First-principles data

CaLa₄N₄ (I4/m), (101) surface / GGA-PBEsol / work function: 2.4 eV
La₂MgNbO₆ (P2₁/c) / r²SCAN (remark: the magnetic order is undecided) / magnetic moment: 0.1 μB per atom
NbMo (Cmmm), (131) surface / r²SCAN / surface energy: 2.9 J/m²
Cu₃SiTe₄ (I4̄2m), (102) surface / r²SCAN (remark: on (102), N next to Si, H to Te) / barrier to splitting adsorbed NH3 in r2SCAN: 1.01 eV / transition-state energy for splitting NH3 in r2SCAN: -0.381 eV / energy of NH3's fragments side by side in r2SCAN: -0.69 eV
Y₂ZrO₅ (Pnma) / PBE0 / magnetic moment: 0.0 μB per atom
vacancy-ordered double perovskite rubidium hexabromostannate (Fm3̄m) / r2SCAN+rVV10 / bulk modulus: 17 GPa; vs measured: bulk modulus = 13.3 GPa (Brillouin scattering / ultrasonics)
Nb₃GaSi (Cmmm) / r²SCAN / shear modulus: 116 GPa / Young's modulus: 289 GPa
RbPrCdTe₃ (Cmcm), (010) surface, atoms: as cut / HSE06, as a correction to r2SCAN+rVV10 (remark: 4f levels left out) / ionisation energy by HSE06: 3.15 eV / electron affinity by HSE06: 1.05 eV
BaZnGeSe₄ (Ama2) / r²SCAN / volume: 29 Å³ per atom
InVO₄ (indium vanadate) (I4̄) / G₀W₀@r2SCAN (with r2SCAN's spin-orbit coupling added) / calculated least direct gap by G0W0 with spin-orbit coupling: 5.82 eV / calculated excess of the least direct gap over the band gap by G0W0 with spin-orbit coupling: 0.11 eV
NiPt₅ (Cmmm) / r²SCAN / density: 19.46 g/cm³ / energy above competing phases: -3 meV/atom / cohesive energy: 5.58 eV/atom / states at Fermi level: 1.03 per eV per atom
PbLa₂O₂ (I4/mmm) / r2SCAN+rVV10 / shear modulus: 33 GPa / Young's modulus: 83 GPa
ZrTiS₆ (Pm) / optB86b-vdW / formation energy: -1.2 eV per atom
UV₂Al₂₀ (Fd3̄m) / r²SCAN / density: 3.94 g/cm³ / energy above competing phases: -47 meV/atom / cohesive energy: 3.98 eV/atom / states at Fermi level: 0.39 per eV per atom
SrCuZn(PO₄)₂ (P1̄) / r²SCAN / volume: 12 Å³ per atom
RbSnO(AsO4) (Pna21), (011) surface / r²SCAN / surface energy: 0.8 J/m²